trigonal Mn1 Pd1 Pt1 Te6 (P312) | HSE (remark: doubtful: it includes the strain energy of another functional's geometry) | ΔH<sub>f</sub>: -0.37 eV/atom
trigonal Au2 Co1 Cu1 In1 (P3m1) | MACE-MPA-0 (machine-learned potential) | lowest ω<sub>opt</sub>(Γ) (< 0 if imaginary): 52.09 cm-1
YCu4Al2 (I4/mmm), -3.6% biaxial strain in the (001) plane, other dimensions held | PET-MAD-S 1.6 (machine-learned potential) | E<sub>strain</sub>: 38.64 meV atom⁻¹ | average of the two in-plane principal stresses (tension taken as positive): -12.80 GPa
monoclinic Cu3 P1 S1 Se3 (Cm) | r²SCAN | ΔH<sub>f</sub>: -0.25 eV/atom
HfPd2In (P4/mmm), +1.6% biaxial strain in the (001) plane | r²SCAN | a: 3.420 angstrom | c-axis length: 6.277 angstrom | mass density: 11.45 g/cm³ | ⟨d<sub>NN</sub>⟩: 2.850 angstrom | smallest first-neighbour distance of palladium: 2.815 angstrom | longest Pd–X distance (X = first-shell neighbor): 2.955 angstrom
In4PSb3 (R3m) | PET-OMat-S (machine-learned potential) | elastic constant C<sub>44</sub>: 15.91 GPa | VRH Poisson's ratio: 0.294 | Vickers hardness (empirical model): 2.883 GPa | aggregate compressional wave velocity V<sub>P</sub>: 3.536 km s⁻¹ | polycrystalline shear wave velocity: 1.910 km s⁻¹ | Debye temperature (elastic): 196.1 K
triclinic C<sub>10</sub>H<sub>8</sub>Br<sub>2</sub>Cl<sub>2</sub>Bi<sub>2</sub>Pt (P-1) | HSE06+D3(BJ) | calculated min. direct gap: 0.773 eV
rhombohedral Mg1 Pb2 Sn2 Te5 (R3m) | GGA-PBEsol | ΔH<sub>f</sub>: -0.42 eV/atom
C26H12Br4GaS14 (P21/m) | HSE06+D3(BJ) | average DOS within approximately ±0.4 eV of the Fermi level: 0.045 states/eV per atom
triclinic ordered Cd<sub>0.375</sub>Hg<sub>0.625</sub>O (P1), at 4 GPa | r2SCAN+D3(BJ) (remark: doubtful) | hole eff. mass (directional harmonic avg.): 1.270 m₀
vysotskite (PdS), +1.2% uniaxial strain along [100] | r²SCAN | E<sub>strain</sub>: 0.827 meV atom⁻¹ | uniaxial stress σ (positive in tension): 1.315 GPa
rhombohedral Ag1 Mg4 Pd1 Pt2 (R-3m) | r²SCAN | average DOS within approximately ±0.2 eV of the Fermi level: 0.313 states/eV per atom | polycrystalline shear modulus in the Voigt-Reuss-Hill approximation: 31.49 GPa | E<sub>Hill</sub>: 86.11 GPa | elastic constant C<sub>11</sub>: 179.3 GPa | elastic constant C<sub>12</sub>: 82.46 GPa | elastic constant C<sub>13</sub>: 63.09 GPa
Zn2LiGaSe4 (Amm2) | MACE-MPA-0 (machine-learned potential) | bulk modulus B<sub>0</sub>: 40 GPa
orthorhombic ordered Cs<sub>2</sub>MgSn<sub>0.5</sub>Si<sub>0.5</sub> (Amm2) | PET-OMat-S (machine-learned potential) | polycrystalline shear modulus in the Voigt-Reuss-Hill approximation: 4.52 GPa | E<sub>Hill</sub>: 11.86 GPa | VRH Poisson's ratio: 0.313 | aggregate compressional wave velocity V<sub>P</sub>: 2.244 km s⁻¹ | polycrystalline shear wave velocity: 1.172 km s⁻¹ | Debye temperature (elastic): 109.0 K
paraelectric BaAl<sub>2</sub>O<sub>4</sub>, -2.4% biaxial strain in the (0001) plane | rigid-ion Morse (force field) | volume per atom: 14.2 Å³ per atom; vs experiment: unstrained BaAl2O4 (P6322): volume 14.88 Å³/atom (diffraction)
cubic perovskite BaBiO<sub>3</sub>, at 4 GPa | r²SCAN | a: 4.330 angstrom | mass density: 8.065 g/cm³ | ⟨d<sub>NN</sub>⟩: 2.344 angstrom | smallest first-neighbour distance of oxygen: 2.165 angstrom | longest O–X distance (X = first-shell neighbor): 2.165 angstrom | dilatation ΔV/V: -3.019 %; vs experiment: BaBiO3 (orthorhombic) at ambient pressure: density 7.88 g/cm³
trigonal Fe1 Mg1 Se1 (P-3m1) | r2SCAN+D3(BJ) | net magnetization: 0.91 μB/atom
triclinic C<sub>7</sub>H<sub>5</sub>Br<sub>2</sub>NO<sub>2</sub> (P-1), -1% uniaxial strain along [001] | r2SCAN+D3(BJ) | volume per atom: 12.0 Å³ per atom; vs experiment: unstrained C7H5Br2NO2 (P-1): volume 12.35 Å³/atom (293 K, diffraction)
hexagonal Mo3 S8 V1 (P-6m2), +1.5% biaxial strain in the (0001) plane, other dimensions held | HSE06+D3(BJ) | net magnetization: 0.08 μB/atom
orthorhombic Ba2 O3 Zn1 (Immm), +2% uniaxial strain along [100], other dimensions held | HSE | calculated bandgap energy: 2.16 eV
rhombohedral Bi1 Cu1 Sn1 (R-3m), at 6 GPa | HISS | volume per atom: 22.5 Å³ per atom
trigonal Se2 Si1 (P-3m1), +1.5% biaxial strain in the (0001) plane | r2SCAN+rVV10 | volume per atom: 22.2 Å³ per atom; vs experiment: unstrained Se2 Si1 (Ibam): volume 28.28 Å³/atom (diffraction)
Tl3GaAlSb5 (Imm2) | r²SCAN | a: 4.564 angstrom | length of lattice vector b: 4.565 angstrom | c-axis length: 32.53 angstrom | mass density: 6.462 g/cm³ | ⟨d<sub>NN</sub>⟩: 2.770 angstrom | smallest first-neighbour distance of gallium: 2.707 angstrom
tetragonal Ge1 O3 Ti1 (I4/m) | HSE | calculated bandgap energy: 2.77 eV